Ta2NbMo3 (space group P4/mmm) was studied in LDA, where its density of states within about 0.4 eV of the Fermi energy equals 0.722 states/eV per atom.
MgScCuAg3 (space group R3m) was studied in r2SCAN-L, where its density of states within about 0.4 eV of the Fermi energy equals 0.527 states/eV per atom and its ΔE_mix vs. F-43m MgScCu4 and F-43m MgScAg4 equals 30.61 meV/atom.
Within LDA, AuIn2SnBi (space group P3m1) is found to have a lowest optical phonon frequency at Γ (imaginary shown as negative) of 53.51 cm⁻¹.
LuScCu2O2Te2 (space group P4mm) was studied in PBEsol+U+D3(BJ)-ATM, where its Debye temperature from elastic constants equals 305.4 K.
Al3NPAs (space group Imm2) was studied in PBEsol, where its cell volume per atom equals 17 Å^3/atom.
Within PET-MAD-S 1.6 (machine-learned potential), MoWTe4 (space group Pmm2) (remark: doubtful: it includes the strain energy of another functional's geometry) is found to have a ΔE_mix vs. P-6m2 MoTe2 and P-6m2 WTe2 of 3.447 meV/atom.
Within HSE12s, MoPt3Al2 (space group P4/mmm) (on the lattice of MoRu3Al2) is found to have a total magnetic moment per atom of 0.2 μ_B/atom.
intermetallic W3Mo3Al2 (space group R32) was studied in HSE06, where its bulk elastic modulus equals 261 GPa.
Ti2V3Cr (space group R-3m) was studied in PBEsol, where its cell volume per atom equals 14 Å^3/atom.
Within HSE06, SrAgSi3 (space group I4mm) is found to have a density of states within about 0.2 eV of the Fermi energy of 0.188 states/eV per atom.
Within SOGGA, intermetallic MgLa2Y (space group P4mm) is found to have an elastic tensor component C13 of 28.91 GPa, an elastic tensor component C33 of 42.24 GPa, an elastic tensor component C44 of 36.36 GPa, a νH of 0.231, a longitudinal wave velocity of the polycrystalline aggregate of 3.426 km/s and a transverse sound velocity vt of the polycrystalline aggregate of 2.026 km/s.
intermetallic CuIn (space group C2/m) was studied in PET-OMAD-S (machine-learned potential), where its cell volume per atom equals 17 Å^3/atom.
MgNb2O6 (magnesium niobium oxide) (space group P2_1/c) was studied in r2SCAN, where its ΔHf equals -2.9 eV per atom. When MgNb2O6 (Pbcn) is measured, the formation enthalpy is -2576 kJ/mol (powder, DSC heat of reaction of MgO with Nb2O5).
intermetallic TiCo2Ga (space group I4/mmm) was studied in PBEsol, where its total magnetic moment per atom equals 0.2 μ_B/atom. Measurements on TiCo2Ga (Fm-3m) find a saturation moment per atom of 0.188 μB (at 4.2 or 5 K).
intermetallic RhIr2Al3 (space group P4/mmm) was studied in vdW-DF-C09, where its ΔHf equals -1.0 eV per atom.
Within LC-ωPBE, GeO (space group P213) is found to have a computed E_gap of 8.3 eV.